First-principles data

PW91 run on stishovite (SiO₂) (P4₂/mnm), +1.5% shear deformation between [110] and [001] finished: calculated Eg (direct) = 5.397 eV; vs expt.: unstrained SiO2 (P42/mnm): optical gap 8.75 eV (single crystal, 290 K, optical absorption threshold)
HSE06@PBE run on ordered Mg₀.₅Zn₀.₅O (P4/mmm), (001) in-plane biaxial strain of +0.75% finished: calculated Eg (direct) = 4.469 eV; vs expt.: Mg0.5Zn0.5O (alloy, P63mc): band gap 4.5 eV (film)
LDA run on B₂NP (R3m) finished: calculated Eg (direct) = 1.439 eV
HSE06@PBE run on rutile SnO₂ finished: calculated Eg (direct) = 2.717 eV; vs expt.: band gap 3.6 eV (rutile, single crystal)
HSE06@PBE run on berlinite AlPO4 (P3121), +2.4% shear strain between [1-100] and [11-20] finished: calculated Eg (direct) = 7.554 eV
HSE run on Y₂TaAsO₈ (Cm), (100) in-plane biaxial strain of -3% finished: calculated Eg (direct) = 4.935 eV
GGA-PBE run on ordered Ga₀.₅Al₀.₅Sb (R3m) finished: calculated Eg (direct) = 0.150 eV
PBE+D3(BJ) run on Al₄TeSe₂S (P3m1) finished: calculated Eg (direct) = 1.338 eV
PBE+D3(BJ) run on Al5PAs4 (I-4) finished: calculated Eg (direct) = 1.888 eV
r²SCAN run on Hf₃Si₃N₈ (P31c) finished: calculated Eg (direct) = 2.978 eV
HSE06@PBE run on LiAgGeO3 (Pmm2), -0.5% uniaxial strain along [001] finished: calculated Eg (direct) = 2.548 eV
HSE06@PBE run on InGaAl₂O₆ (R3) finished: calculated Eg (direct) = 5.163 eV